DFT results

Within B3LYP, YCrO3 [R-3c] is found to have a computed E$_g$^dir of 4.478 eV and a maximum site-projected spin moment of 2.366 Bohr magnetons. Experiment gives YCrO3 (Pnma) an ordered moment of 2.96 μB (for Cr, 4.2 K).
Within DFT (PBE), FeSi-type ruthenium monosilicide [P2$_1$3, no. 198] is found to have a computed E$_g$^dir of 0.328 eV. Experiment gives it a band gap of 0.31 eV (activated resistivity).
Li3PbGaTe4 [P-43m] was studied in GW (G₀W₀@PBE), where its computed E$_g$^dir equals 1.093 eV.
Within hybrid DFT (HSE06), Zr$_2$LaKO$_6$ [I$\bar{4}$2m, no. 121] (at a pressure of 3 GPa) is found to have a computed E$_g$^dir of 5.535 eV.
Within PBEsol+U, cubic cadmium sulfide [F$\bar{4}$3m, no. 216] is found to have a computed E$_g$^dir of 0.958 eV. Experimentally, it has a band gap of 2.42 eV (sphalerite, 298 K).
Cd$_4$SeTe$_3$ [P$\bar{4}$m2, no. 115] was studied in DFT (PBE), where its computed E$_g$^dir equals 0.627 eV.
PbMgO$_3$ [Pnma, no. 62] (at a pressure of 5 GPa) was studied in HSE06@PBE, where its computed E$_g$^dir equals 1.811 eV.
β-tin nitride (under biaxial strain of -1% in the (0001) plane) was studied in revPBE, where its computed E$_g$^dir equals 0.275 eV. As measured, unstrained Sn3N4 (γ, spinel, Fd-3m) has a band gap of 1.6 eV (direct, approximate).